Calculated properties

K2MnGeF6 in R-3, No. 148, (0001)-plane biaxial strain: +2% / PBEsol / net magnetization: 0.5 Bohr magnetons per atom
MnFe3Al2 in Cmmm, No. 65, under 4 GPa pressure / vdW-DF2 / net magnetization: 0.2 Bohr magnetons per atom
TaFeNi2 in P4/mmm, No. 123 / LDA / net magnetization: 0.2 Bohr magnetons per atom
Ni8N in Fm-3m, No. 225, uniaxial strain ∥ [001]: +0.5% / PBEsol+SOC / net magnetization: 0.3 Bohr magnetons per atom
La2MnAlO6 in R-3, No. 148 / PBEsol / net magnetization: 0.4 Bohr magnetons per atom
infinite-layer LaNiO2 / PBEsol+U / net magnetization: 0.2 Bohr magnetons per atom
CoIr5Si3 in I-4m2, No. 119 / r2SCAN (remark: doubtful) / net magnetization: 0.2 Bohr magnetons per atom
Fe3Al2Ge in P-3m1, No. 164, cell parameters taken from Fe3Al2Si / LDA / net magnetization: 0.1 Bohr magnetons per atom
Ru5RhCo10 in C222, No. 21 / optPBE-vdW (remark: doubtful) / net magnetization: 0.4 Bohr magnetons per atom
FeCo10Ni in Pmm2, No. 25 / PBEsol / net magnetization: 1.6 Bohr magnetons per atom
Ru2Ir3Co in Amm2, No. 38, under uniaxial strain of +2% in the [100] direction, other dimensions fixed / PBEsol / net magnetization: 0.2 Bohr magnetons per atom
tetragonal strontium nickel tungstate, uniaxial strain ∥ [001]: +2% / HSEsol / net magnetization: 0.2 Bohr magnetons per atom
Cs2KTiF6 in Fm-3m, No. 225 / MS-PBEl / net magnetization: 0.1 Bohr magnetons per atom
FeNi8Au2 in C2/m, No. 12, cell parameters taken from FeNi8Cu2 / PBEsol / net magnetization: 0.6 Bohr magnetons per atom
Co7Ni2Cu in P3m1, No. 156 / PBEsol / net magnetization: 1.2 Bohr magnetons per atom
Mg4Ce2PtCu in Amm2, No. 38, +2.25% shear deformation between [100] and [010] / mBEEF / net magnetization: 0.3 Bohr magnetons per atom
FeCoSi in P63/mmc, No. 194 / EV93 / net magnetization: 0.8 Bohr magnetons per atom
CrIn2Se2S2 in Imma, spins ferromagnetic / HSE06 / net magnetization: 0.6 Bohr magnetons per atom
CoSi4O10 in P4/ncc, No. 130 / HSE06+D3 / net magnetization: 0.2 Bohr magnetons per atom
VSnS3Se in Ima2, +2% biaxial strain in the (001) plane / HSE03 (remark: doubtful: the cells may be in different spin or electronic states, so their differences needn't come from the stated change) / net magnetization: 0.2 Bohr magnetons per atom
infinite-layer nickelate GdNiO2 / TASK / net magnetization: 2.0 Bohr magnetons per atom
TaMnNi2 in I4/mmm, No. 139, cell parameters taken from TaMnPt2 / PBEsol / net magnetization: 0.7 Bohr magnetons per atom
MoSbF6 in R-3, No. 148 / r2SCAN / net magnetization: 0.4 Bohr magnetons per atom
TiTa4Fe5 in P4/mmm, No. 123, (001)-plane biaxial strain: -2.4% / PBEsol (remark: doubtful) / net magnetization: 0.3 Bohr magnetons per atom
titanium(II) oxide in F-43m, No. 216 / PBEsol / net magnetization: 0.1 Bohr magnetons per atom
CrV2CN2 in Fmmm, No. 69, (001)-plane biaxial strain: -1% / BEEF-vdW / net magnetization: 0.0 Bohr magnetons per atom
Gd2Zn2Cu in C2/m, No. 12 / HSE06 / net magnetization: 3.1 Bohr magnetons per atom
TaVTi2Se8 in P-1, No. 2 / r²SCAN+rVV10 / net magnetization: 0.2 Bohr magnetons per atom
ErTiSi in P4/nmm, No. 129, (110)-plane biaxial strain: +1.6% / r2SCAN (remark: doubtful: the cells may be in different spin or electronic states, so their differences needn't come from the stated change) / net magnetization: 1.4 Bohr magnetons per atom
manganese monoboride in Cmcm, No. 63, (010)-plane biaxial strain: -1.6% / HISS / net magnetization: 1.3 Bohr magnetons per atom; vs experimental value: unstrained MnB (Cmcm): saturation moment per atom 0.77 μB (10 K, vibrating-sample magnetometry)
ZrNbCoSi2 in I-4m2, No. 119 / mBEEF / net magnetization: 0.4 Bohr magnetons per atom
Sc3FeO6 in Cmc21, No. 36, ferromagnetic / LAK / net magnetization: 0.5 Bohr magnetons per atom